| Formula | Space group | System | Functional | Result | expt. |
|---|---|---|---|---|---|
| InSe | C2/m | - | vdW-DF2 | cell volume per atom 32.5 Å³/atom | - |
| LaPdCuZn | R3m | - | mBEEF | DOS near EF (about ±0.2 eV) 0.569 states/eV per atom; mean magnitude of the group velocity on the Fermi surface 5.224 10⁵ m/s | - |
| tetragonal GaScZr | P4/nmm | - | r2SCAN | basal-plane resistivity due to electron-phonon scattering at room temperature 37.52 uOhm cm; phonon contribution to the c-axis resistivity at room temperature 134.0 uOhm cm; electron-phonon coupling constant λ 0.404; electron mean free path λ (300 K) 4.013 nm | - |
| TiTa2Cr | P4/mmm | - | PBEsol+SOC | DOS near EF (about ±0.2 eV) 1.504 states/eV per atom | - |
| monoclinic AgBiO2 | P21/m | - | PBEsol | ε(0) 22.9 | - |
| tetragonal ordered BeS0.5Se0.5 | I-42d | external pressure of 12 GPa | PBEsol+D3(BJ)-ATM | calculated minimum direct energy gap 2.400 eV | - |
| orthorhombic ordered Zn0.5Cd0.5Se | Pmc21 | - | PBEsol | cell volume per atom 25.1 Å³/atom | - |
| NaLa2TlTe4 | P2/m | - | PBEsol | cell volume per atom 35.1 Å³/atom | - |
| monoclinic Cl (chlorine) | P21/c | external pressure of 1.5 GPa | QSGW | calculated band gap 5.80 eV | - |
| cubic Lu3MgO | Pm-3m | (111) plane strained biaxially by +1% | r2SCAN | a-axis lattice constant 4.711 Å; mass per unit volume 8.976 g/cm^3; avg. NN distance rNN 2.548 Å; shortest Lu nearest-neighbour distance 2.356 Å; maximum first-shell bond length around lutetium 2.356 Å; perpendicular strain ε⊥ along the (111) normal -0.453 % | - |
| triclinic ordered Hg0.2Zn0.8Te0.2S0.8 | P1 | - | HSE06 | calculated band gap 2.31 eV | - |
| B2AsSb | P-4m2 | +1.5% shear strain between [100] and [001] | r2SCAN | avg. NN distance rNN 2.141 Å; shortest As nearest-neighbour distance 2.108 Å; maximum first-shell bond length around arsenic 2.130 Å | - |
| monoclinic Pb2Se6Sn3Zn | C2/m | - | MACE-MPA-0 (machine-learned potential) | shear modulus (VRH average) 14.53 GPa; E_VRH 37.97 GPa; Hill-averaged Poisson ratio 0.306; longitudinal wave speed cL in a polycrystal 2.834 km s⁻¹; polycrystalline transverse sound velocity 1.497 km s⁻¹; elastic-constant Debye temperature TD 164.2 K | - |
| trigonal Cu3Ga2Ni | P-3m1 | - | OFR2 | calculated band gap 0.00 eV | - |
| trigonal Cr6O | P-31m | - | PBEsol | calculated band gap 0.00 eV | - |
| Cu3Sn | P63/mmc | +1.5% biaxial strain in the (11-20) plane | PBEsol | cell volume per atom 14.0 Å³/atom | unstrained Cu3Sn (Cmcm): volume 14.27 Å³/atom (293 K, diffraction) |